DFT results

Compound & Space group & System & experiment & Theory & Remark & Result \\
\hline
NiAs-type CoS & P6$_3$/mmc & - & volume 12.66 Å³/atom (diffraction) & GGA-PBEsol & - & V/N 11.9 Å^3/atom \\
Nb-Ag compound Nb$_8$Ag & I4/mmm & (001) plane strained biaxially by +1%, remaining dimensions unchanged & - & PET-OMat-S (machine-learned potential) & - & lowest Γ-point phonon frequency excluding acoustic modes (imaginary reported as negative) 94.28 1/cm \\
D03 Mg3Y & Fm-3m & - & - & r²SCAN & - & G$_{Hill}$ 29.65 GPa; VRH Young's modulus 72.36 GPa; C$_{11}$ 63.67 GPa; C$_{12}$ 32.79 GPa; C$_{44}$ 45.81 GPa; polycrystalline Poisson's ratio ν (Hill average) 0.220 \\
francium cesium platinum hydride Fr$_3$CsPt$_2$H$_4$ & Amm2 & - & - & MS2 & - & enthalpy of formation -0.22 eV atom⁻¹ \\
Pt$_6$Ge$_2$Si & P$\bar{6}$2m & - & - & HSE & doubtful: it includes the strain energy of another functional's geometry & enthalpy of formation -0.65 eV atom⁻¹ \\
strontium titanium fluoride SrTiF$_5$ & C2/c & external pressure of 1.5 GPa & - & HSE & - & V/N 16.3 Å^3/atom \\
Nb2PtAu & P4/mmm & - & - & DFT-LDA & - & enthalpy of formation -0.39 eV atom⁻¹ \\
CsK$_2$ScP$_2$O$_8$ & P$\bar{3}$m1 & uniaxial [11$\bar{2}$0] strain of -2.4% & unstrained CsK2ScP2O8 (P-3m1): volume 14.72 Å³/atom (293 K, diffraction) & r²SCAN & - & V/N 14.7 Å^3/atom \\
ZrSe$_2$I$_2$ & C2/m & (001) plane strained biaxially by +1% & - & r2SCAN+D3(BJ)-ATM & - & energy relative to the unstrained structure 1.389 meV atom⁻¹; mean in-plane stress (negative in compression) 0.663 GPa \\
LuAlBr$_4$Cl$_2$ & C2 & - & - & PET-OMat-S+D3(BJ) (machine-learned potential) & - & G$_{Hill}$ 8.70 GPa; VRH Young's modulus 22.24 GPa; maximum zone-centre phonon frequency ω$_{max}$ of the modelled cell 337.6 1/cm; ΔH$_{mix}$ relative to LuAlCl$_6$ (C2) and LuAlBr$_6$ (C2) 0.620 meV atom⁻¹; polycrystalline Poisson's ratio ν (Hill average) 0.278 \\
LiIrSe2 & R-3m & -1.5% biaxial strain in the (11-20) plane & - & r²SCAN & doubtful & static dielectric constant κ 31.9 \\
La-Zn compound LaZn$_3$ & Pmmn & - & - & GGA-PBEsol & without LO-TO splitting & maximum zone-center phonon frequency (no LO-TO splitting) 217 1/cm \\